Calculated properties

When the (001) surface of orthorhombic calcium hafnate (space group Pnma, no. 62) (slab: large) is calculated with the study of adsorption in HSE06 (starting from r²SCAN's structures), the adsorption energy of F by HSE06 is 0.48 eV.
When Cd<sub>2</sub>SF<sub>2</sub> (space group P4<sub>2</sub>/nmc, no. 137) is calculated with r²SCAN, the electronic permittivity by r2SCAN is 3.98.
We ran r²SCAN on Ni2TiSn (space group P4/mmm) and found that its formation energy is -0.29 eV/atom. Measurements on Ni2TiSn (Fm-3m) find a formation enthalpy of -187 kJ/mol, or -0.485 eV/atom (298 K, direct reaction calorimetry).
When the (111) surface of L12 Pt<sub>3</sub>Al is calculated with RPBE, the adsorption energy of whole H2O in RPBE is -0.22 eV.
We ran r²SCAN+rVV10 on LiIrBe2 (space group Fm-3m) and found that its shear modulus is 73 GPa and its Young's modulus is 189 GPa.
We ran r²SCAN+rVV10 on MgBeTe2 (space group I-42d) and found that its net magnetic moment is 0.00 μB/atom.
We ran r²SCAN on BaScS<sub>2</sub> (space group R-3m, no. 166) and found that its volume is 23.7 Å³/atom.
We ran the study of a defect (r²SCAN+rVV10, against HSE06's band edges) on a Be<sub>Al</sub> center in silver aluminum sulfide (space group Pna2<sub>1</sub>, no. 33) and found that its defect's formation energy in mid-gap, under the growth that favours it is 0.12 eV, its peak energy of the acceptor's emission is 3.00 eV and its defect's classical barrier to capture is 22.05 eV.
When LiYGe (space group Pnma) is calculated with r²SCAN, the shear modulus is 48 GPa and the Young's modulus is 114 GPa.
We ran the study of a defect (r²SCAN, against HSE06's band edges) on a F<sub>i</sub> center in AlTiAsO<sub>6</sub> (space group P4<sub>2</sub>nm, no. 102) and found that its defect's formation energy in mid-gap, under the growth that favours it is 4.33 eV and its mid-gap cost of interstitial F from its element is 1.47 eV.
We ran r²SCAN+rVV10 on the (01-13) surface of Ba3Cu4P2 (space group P-3m1) and found that its work function is 2.73 eV.
We ran r²SCAN+rVV10 on the (0001) surface of Li<sub>2</sub>Rh<sub>3</sub>Sn (space group P-3m1, no. 164) and found that its work function is 3.81 eV.
We ran r²SCAN on the (112) surface of SmScSeS2 (space group Pna21) and found that its surface energy is 0.73 J/m2.
When a H<sub>i</sub> center in gallium arsenide (space group P4<sub>2</sub>/mnm, no. 136) is calculated with r²SCAN, the binding energy of one added H atom is -1.58 eV, the volume that one added H atom takes up is 1.8 Å³ and the change of the cell's net moment with one H atom added is 0.00 μB.
We ran r²SCAN+rVV10 on LaAlTeO6 (space group P-31c) and found that its density-of-states mass of the electrons is 0.71 mₑ, its density-of-states mass of the holes is 12.39 mₑ, its electrons' least distance to the next band, among the states near their edge is 0.21 eV, its electron mass in the lightest direction is 0.62 mₑ, its electron mass in the heaviest direction is 1.12 mₑ and its distance from the electrons' edge to the other spin's is 0.00 eV.
We ran r²SCAN on r-BN (space group R3m) and found that its shear modulus is 93 GPa and its Young's modulus is 226 GPa. In the lab, BN (cubic, F-43m) shows a shear modulus of 405 GPa (polycrystal, 298 K, binderless sintered, grain size 2-12 um). In the lab, BN (α, P63/mmc) shows a Young's modulus of 84.83 GPa (ceramic, 298 K, hot-pressed, parallel to pressing direction).